Calculated properties

HSE06 predicts that ZrSn2 (#70) has a mean atomic volume of 25.4 Å³/atom.

r2SCAN+rVV10 predicts that K2Cd3Te4 (#164) has a magnetic moment per atom of 0.00 μB per atom.

r2SCAN with independent particles and HSE06's gap predicts that NaLiO (#129) (gap: HSE06, wavelength: 589, thickness: 500) has a spread in the absorption edge across light polarizations of 0.27 eV, an absorption coefficient at 589 nm of 0.00 per μm, a theoretical maximum solar cell efficiency for a film 500 nm thick of 0.0 %, an ε_∞ (IPA) of 2.60 and a reciprocal dispersive power of 38.4.

r2SCAN gives Hf3BN (211) (#62) a vacuum work function of 4.09 eV.

HSE06 with spin-orbit coupling predicts that Sr2Bi2Se5 (#164) has a ΔE_g (smallest vertical gap minus band gap, HSE06 with SOC) of 0.00 eV and a decrease in the HSE06 bandgap on including SOC of 0.65 eV.

r2SCAN+rVV10 predicts that Sc3Zr2Bi3 (#193) has a ρ of 8.18 g cm⁻³, a cohesive energy of 4.68 eV/atom and a total DOS at the Fermi energy of 0.454 per eV per atom.

r2SCAN gives Ti2Ru4SnSi (112) (#123) a surface energy of 2.35 J/m2.

r2SCAN predicts that LaFeOsSi2 (#119) (without spin polarization) has a mean atomic volume of 17.2 Å³/atom.

r2SCAN predicts that CsCl-type nickel beryllide (310) has a surface energy of 2.79 J/m2.

a learned potential, on a structure that the potential relaxed and DFT didn't gives Hf6Ge11 (P1) a V_MLIP (MLIP-relaxed geometry, not DFT-relaxed) of 18.24 Å³/atom, a MLFF formation energy E_form of the MLFF-optimised structure without DFT re-optimisation of -0.510 eV/atom and a MLP-predicted formation energy with respect to competing phases for a structure relaxed by the MLP only, without DFT of 51 meV/atom.

r2SCAN predicts that scandium tellurate (11-21) (#150) has a surface energy of 1.31 J/m2.

r2SCAN predicts that Zn3WO6 (#205) has a bulk modulus B of 122 GPa.

r2SCAN+rVV10 gives Ba2SnS4 (#14) an enthalpy of formation of -1.71 eV/atom.

r2SCAN+rVV10 predicts that rhombohedral arsenic telluride has an enthalpy of formation of 0.01 eV/atom. Experimentally, As2Te3 (C2/m) has a formation enthalpy of -37.656 kJ/mol (298.15 K).

r2SCAN predicts that Zr7MoN8 (100) (#225) (slab: large) has a r²SCAN ΔE_ads(H) of -0.67 eV.

r2SCAN+U predicts that Ni9O14 (P-1) has a calculated E_g^dir of 0.89 eV.

r2SCAN predicts that ZrTaSi2PS (P4/nmm) has a shear elastic modulus of 106 GPa and a Young's modulus E of 259 GPa.

r2SCAN gives LaThB4C2 (0001) (#166) a vacuum work function of 2.47 eV.

r2SCAN+rVV10 gives Cu15Mg6Cd4Sb5O30 (P-1) a mean atomic volume of 12.4 Å³/atom.

r2SCAN predicts that NaHg11Zn5RuO18 (P1) has a ρ of 8.62 g cm⁻³, a formation energy ΔE_cp relative to the most competing phases of 141 meV/atom and a cohesive energy of 2.70 eV/atom.

the study of a defect (r2SCAN+rVV10, against HSE06's band edges) predicts that a sulfur atom occupying a chlorine lattice site in NaAgPdCl4 (#54) has a defect formation energy at mid-gap under the most favorable growth conditions of 1.43 eV.

r2SCAN gives FeNi2Te (#38) an enthalpy of formation of -0.08 eV/atom.

r2SCAN+rVV10 predicts that Sr8O7 (#123) has a ρ of 4.83 g cm⁻³, a formation energy ΔE_cp relative to the most competing phases of 62 meV/atom, a cohesive energy of 5.14 eV/atom and a total DOS at the Fermi energy of 0.06 per eV per atom.

HSE06 predicts that beta-Zr2N2S has a calculated band gap of 1.42 eV. Measurements on Zr2N2S (P63/mmc) find an optical gap of 2.9 eV (film, nanostructure, 99 nm, ellipsometry).